compound	symmetry	case	theory	result	expt.
HfTaNbC$_{2}$	Imm2, #44	(001)-plane biaxial strain: +1%	r²SCAN+SOC	average DOS within approximately ±0.2 eV of the Fermi level 0.296 states/eV per atom	-
ordered TiS$_{0.5}$Se$_{0.5}$Te	P3m1, #156	(0001)-plane biaxial strain: -3.6%	OFR2	average DOS within approximately ±0.2 eV of the Fermi level 0.452 states/eV per atom	-
Ta$_{2}$NiAl$_{3}$	R$\bar{3}$m, #166	-	r2SCAN meta-GGA	average DOS within approximately ±0.2 eV of the Fermi level 0.479 states/eV per atom; direction-averaged Drude plasma frequency 3.578 eV; intraband plasma energy for polarisation parallel to the basal plane 3.452 eV; ħω_p,c 3.818 eV; orientation-averaged ρλ product 15.84 10⁻¹⁶ Ω m²; basal-plane ρλ 16.47 10⁻¹⁶ Ω m²	-
CuAl	Pm$\bar{3}$m, #221	(001)-plane biaxial strain: +1.6%	r2SCAN meta-GGA	average DOS within approximately ±0.2 eV of the Fermi level 0.273 states/eV per atom; mean carrier speed at the Fermi energy 9.081 10⁵ m/s; mean in-plane stress (negative in compression) -1.470 GPa	-
Rh$_{2}$GaGe	Fm$\bar{3}$m, #225	-	DFT-LDA	average DOS within approximately ±0.2 eV of the Fermi level 0.939 states/eV per atom; mean carrier speed at the Fermi energy 2.839 10⁵ m/s	-
LaRu$_{2}$GeSi	I4mm, #107	-	AM05	average DOS within approximately ±0.2 eV of the Fermi level 0.455 states/eV per atom	-
BaIrNiZn	R3m	-	r²SCAN+rVV10	average DOS within approximately ±0.2 eV of the Fermi level 0.526 states/eV per atom; mean carrier speed at the Fermi energy 3.910 10⁵ m/s	-
face-centered cubic platinum	-	-	SOGGA	average DOS within approximately ±0.2 eV of the Fermi level 1.735 states/eV per atom; mean carrier speed at the Fermi energy 4.453 10⁵ m/s; direction-averaged Drude plasma frequency 9.034 eV; orientation-averaged ρλ product 3.404 10⁻¹⁶ Ω m²	plasma energy 5.15 eV (Drude fit by eye to infrared optical constants)
ScPd$_{2}$	Fddd, #70	-	r²SCAN+rVV10	average DOS within approximately ±0.2 eV of the Fermi level 0.445 states/eV per atom	-
PdNiAgIn$_{2}$	P3m1, #156	at 8 GPa	r2SCAN meta-GGA	average DOS within approximately ±0.2 eV of the Fermi level 0.495 states/eV per atom; direction-averaged Drude plasma frequency 6.647 eV; intraband plasma energy for polarisation parallel to the basal plane 6.939 eV; ħω_p,c 6.021 eV; orientation-averaged ρλ product 8.924 10⁻¹⁶ Ω m²; basal-plane ρλ 8.619 10⁻¹⁶ Ω m²	-
Ti$_{2}$PtN	R$\bar{3}$m, #166	-	rev-vdW-DF2	average DOS within approximately ±0.2 eV of the Fermi level 0.588 states/eV per atom; mean carrier speed at the Fermi energy 3.400 10⁵ m/s	-
Ca$_{3}$MgCu$_{2}$	P4/mmm, #123	(100)-plane biaxial strain: +0.5%	DFT-LDA	average DOS within approximately ±0.2 eV of the Fermi level 0.815 states/eV per atom; strain energy E$_{s}$ 0.237 meV per atom; mean in-plane stress (negative in compression) 0.337 GPa	-
VPd$_{7}$	I4/mmm, #139	under uniaxial strain of -1% in the [110] direction	r2SCAN meta-GGA	average DOS within approximately ±0.2 eV of the Fermi level 0.897 states/eV per atom; strain energy E$_{s}$ 1.098 meV per atom; applied uniaxial stress (σ > 0 for tension) -2.220 GPa	-
LaCuSb	P6$_{3}$/mmc, #194	-	HSE06 hybrid DFT	average DOS within approximately ±0.2 eV of the Fermi level 0.722 states/eV per atom	-
Sc$_{3}$PTe$_{2}$	I4/mmm, #139	constrained to the In$_{3}$PTe$_{2}$ lattice	TM	average DOS within approximately ±0.2 eV of the Fermi level 0.529 states/eV per atom	-
ordered InP$_{0.2}$As$_{0.4}$Sb$_{0.4}$	C2/m, #12	+6.75% shear, axes [001] and [010]	HSE06 hybrid DFT	average DOS within approximately ±0.2 eV of the Fermi level 0.369 states/eV per atom; strain energy E$_{s}$ 9.287 meV per atom; stress in shear 1.730 GPa	-
Ni$_{8}$Sn	I4/mmm, #139	(001)-plane biaxial strain: -3%	HSE03	average DOS within approximately ±0.2 eV of the Fermi level 0.338 states/eV per atom; DOS spin polarization near E$_{F}$ -20.33 %; maximum local spin moment 0.833 μ_B	-
ordered TaTiGe$_{0.5}$Si$_{0.5}$	P4mm, #99	-	DFT-LDA	average DOS within approximately ±0.2 eV of the Fermi level 0.582 states/eV per atom	-
Mg$_{2}$Co$_{3}$In	Cmmm, #65	-	optB88-vdW	average DOS within approximately ±0.2 eV of the Fermi level 1.264 states/eV per atom; maximum local spin moment 0.000 μ_B	-
ZrW$_{2}$B$_{2}$	I4/mmm, #139	-	LDA (VWN)	average DOS within approximately ±0.2 eV of the Fermi level 0.313 states/eV per atom	-
CuSbSe	Pmn2$_{1}$, #31	-	DFT (PBEsol)	average DOS within approximately ±0.2 eV of the Fermi level 0.334 states/eV per atom; G$_{Hill}$ 23.17 GPa; VRH-averaged elastic modulus E 63.41 GPa; direction-averaged Drude plasma frequency 4.190 eV; orientation-averaged ρλ product 18.68 10⁻¹⁶ Ω m²; ν$_{VRH}$ 0.368	-
Ir$_{3}$Ni	R$\bar{3}$m, #166	-	DFT-LDA	average DOS within approximately ±0.2 eV of the Fermi level 1.217 states/eV per atom; mean carrier speed at the Fermi energy 4.191 10⁵ m/s; maximum local spin moment 0.000 μ_B	-
SnPbGe4	Imm2	+6.75% shear strain between [010] and [100]	r²SCAN+SOC	average DOS within approximately ±0.2 eV of the Fermi level 0.132 states/eV per atom	-
rock-salt zinc telluride	-	-	SOGGA	average DOS within approximately ±0.2 eV of the Fermi level 0.490 states/eV per atom; mean carrier speed at the Fermi energy 7.003 10⁵ m/s; energy difference ΔE with respect to the zincblende phase 200.3 meV per atom	-